{"compound": "trigonal molybdenum nitride Mo₃N₄", "space_group": "No. 162", "method": "r2SCAN meta-GGA", "remark": "the magnetic order is undecided", "max. atomic moment [μ_B]": 0.52, "μ_0M_s [T]": 0.04, "magnitude of the spin polarisation P at the Fermi energy [%]": 59, "ferromagnetic stabilization energy relative to the lowest competing magnetic order [meV per magnetic atom]": 1}
{"compound": "trigonal Sr-La compound SrLa", "space_group": "No. 147", "method": "r2SCAN meta-GGA", "max. atomic moment [μ_B]": 0.18, "μ_0M_s [T]": 0.00, "magnitude of the spin polarisation P at the Fermi energy [%]": 1}
{"compound": "trigonal B₂FeO₆V", "space_group": "No. 149", "method": "r2SCAN+U", "max. atomic moment [μ_B]": 4.05, "μ_0M_s [T]": 0.38, "ferromagnetic stabilization energy relative to the lowest competing magnetic order [meV per magnetic atom]": -80}
{"compound": "hexagonal Fe-Ga compound Fe₂Ga", "space_group": "No. 194", "method": "r2SCAN meta-GGA", "remark": "the magnetic order is undecided", "max. atomic moment [μ_B]": 2.75, "μ_0M_s [T]": 1.60, "magnitude of the spin polarisation P at the Fermi energy [%]": 51}
{"compound": "tetragonal iron silver selenide Fe₅AgSe₂", "space_group": "No. 99", "method": "r2SCAN+rVV10", "remark": "the magnetic order is undecided", "max. atomic moment [μ_B]": 3.47, "μ_0M_s [T]": 0.66, "magnitude of the spin polarisation P at the Fermi energy [%]": 23, "ferromagnetic stabilization energy relative to the lowest competing magnetic order [meV per magnetic atom]": -2}
{"compound": "Gd2TaO5", "space_group": "P63/mmc", "method": "r2SCAN meta-GGA", "remark": "the magnetic order is undecided", "max. atomic moment [μ_B]": 6.81, "μ_0M_s [T]": 0.00, "magnitude of the spin polarisation P at the Fermi energy [%]": 0.00, "ferromagnetic stabilization energy relative to the lowest competing magnetic order [meV per magnetic atom]": -3}
{"compound": "tetragonal scandium vanadium germanide ScVGe", "space_group": "No. 139", "method": "r2SCAN meta-GGA", "max. atomic moment [μ_B]": 1.81, "μ_0M_s [T]": 0.00, "magnitude of the spin polarisation P at the Fermi energy [%]": 0.00, "ferromagnetic stabilization energy relative to the lowest competing magnetic order [meV per magnetic atom]": -159.6}
{"compound": "monoclinic S₆Sb₃V", "space_group": "No. 11", "method": "r2SCAN+rVV10", "remark": "the magnetic order is undecided", "max. atomic moment [μ_B]": 1.71, "μ_0M_s [T]": 0.00, "ferromagnetic stabilization energy relative to the lowest competing magnetic order [meV per magnetic atom]": 0.0}
{"compound": "TmCrGe", "space_group": "P4/nmm", "method": "r2SCAN meta-GGA", "remark": "4f moments left out", "max. atomic moment [μ_B]": 3.37, "μ_0M_s [T]": 0.00, "magnitude of the spin polarisation P at the Fermi energy [%]": 0.00, "ferromagnetic stabilization energy relative to the lowest competing magnetic order [meV per magnetic atom]": -469}
{"compound": "orthorhombic cesium iron oxide CsFeO₂", "space_group": "No. 62", "measured": "CsFeO2 (Pbca): ordered moment = 3.9 μB (for Fe, neutron powder diffraction)", "method": "HSE06 hybrid DFT", "max. atomic moment [μ_B]": 3.71, "μ_0M_s [T]": 0.00, "ferromagnetic stabilization energy relative to the lowest competing magnetic order [meV per magnetic atom]": -347}
{"compound": "cubic V-Ni-Al compound VNi₆Al", "space_group": "No. 225", "method": "r2SCAN meta-GGA", "remark": "the magnetic order is undecided", "max. atomic moment [μ_B]": 0.33, "μ_0M_s [T]": 0.02, "magnitude of the spin polarisation P at the Fermi energy [%]": 56, "ferromagnetic stabilization energy relative to the lowest competing magnetic order [meV per magnetic atom]": 2}
{"compound": "Cr2Ge", "space_group": "I4/mmm", "method": "r2SCAN meta-GGA", "max. atomic moment [μ_B]": 3.21, "μ_0M_s [T]": 0.00, "magnitude of the spin polarisation P at the Fermi energy [%]": 0.00}
{"compound": "tetragonal Ca-Ta-Ni compound CaTa₂Ni₄", "space_group": "No. 123", "method": "r2SCAN meta-GGA", "remark": "the magnetic order is undecided", "max. atomic moment [μ_B]": 0.17, "magnitude of the spin polarisation P at the Fermi energy [%]": 2}
{"compound": "rhombohedral iron iridium oxide Fe₆IrO₁₂", "space_group": "No. 148", "method": "r2SCAN meta-GGA", "max. atomic moment [μ_B]": 3.71, "μ_0M_s [T]": 0.00, "ferromagnetic stabilization energy relative to the lowest competing magnetic order [meV per magnetic atom]": -95.8}
{"compound": "spinel tricobalt tetroxide", "measured": "ordered moment = 3.02 μB (normal spinel, for Co)", "method": "r2SCAN+U", "max. atomic moment [μ_B]": 2.45, "μ_0M_s [T]": 0.00, "ferromagnetic stabilization energy relative to the lowest competing magnetic order [meV per magnetic atom]": -17}
{"compound": "hexagonal molybdenum cobalt arsenide Mo₂CoAs₃", "space_group": "No. 194", "method": "r2SCAN+rVV10", "remark": "the magnetic order is undecided", "max. atomic moment [μ_B]": 0.17, "μ_0M_s [T]": 0.00, "magnitude of the spin polarisation P at the Fermi energy [%]": 0.00, "ferromagnetic stabilization energy relative to the lowest competing magnetic order [meV per magnetic atom]": -1}
{"compound": "monoclinic O₁₈Sr₆Tc₂Ti₃Zr", "space_group": "No. 12", "method": "r2SCAN+U", "max. atomic moment [μ_B]": 1.56, "μ_0M_s [T]": 0.00, "ferromagnetic stabilization energy relative to the lowest competing magnetic order [meV per magnetic atom]": -62}
{"compound": "Sr2B", "space_group": "I4/mmm", "method": "r2SCAN meta-GGA", "remark": "the magnetic order is undecided", "max. atomic moment [μ_B]": 0.07, "μ_0M_s [T]": 0.03, "magnitude of the spin polarisation P at the Fermi energy [%]": 29}
{"compound": "orthorhombic titanium manganese gold phosphide TiMnAuP", "space_group": "No. 25", "method": "r2SCAN+rVV10", "max. atomic moment [μ_B]": 4.19, "μ_0M_s [T]": 0.00, "magnitude of the spin polarisation P at the Fermi energy [%]": 0.00, "ferromagnetic stabilization energy relative to the lowest competing magnetic order [meV per magnetic atom]": -121}
{"compound": "WOI2", "space_group": "R-3", "method": "r2SCAN+rVV10", "remark": "the magnetic order is undecided", "max. atomic moment [μ_B]": 0.20, "μ_0M_s [T]": 0.03, "magnitude of the spin polarisation P at the Fermi energy [%]": 89, "ferromagnetic stabilization energy relative to the lowest competing magnetic order [meV per magnetic atom]": 1}
{"compound": "monoclinic manganese scandium titanium oxide MnScTiO₅", "space_group": "No. 14", "method": "r2SCAN+U", "max. atomic moment [μ_B]": 3.31, "μ_0M_s [T]": 0.48, "ferromagnetic stabilization energy relative to the lowest competing magnetic order [meV per magnetic atom]": 1}
{"compound": "tetragonal lithium manganese nitride LiMnN", "space_group": "No. 129", "method": "r2SCAN meta-GGA", "max. atomic moment [μ_B]": 3.37, "μ_0M_s [T]": 0.00, "ferromagnetic stabilization energy relative to the lowest competing magnetic order [meV per magnetic atom]": -732.4}
{"compound": "orthorhombic cobalt tin niobium oxide CoSnNbO₆", "space_group": "No. 30", "method": "r2SCAN+U+rVV10", "max. atomic moment [μ_B]": 3.03, "μ_0M_s [T]": 0.00, "ferromagnetic stabilization energy relative to the lowest competing magnetic order [meV per magnetic atom]": -12}
{"compound": "hexagonal lanthanum molybdenum arsenide La₃MoAs₅", "space_group": "No. 193", "method": "r2SCAN+rVV10", "max. atomic moment [μ_B]": 1.07, "μ_0M_s [T]": 0.08, "magnitude of the spin polarisation P at the Fermi energy [%]": 46, "ferromagnetic stabilization energy relative to the lowest competing magnetic order [meV per magnetic atom]": 11}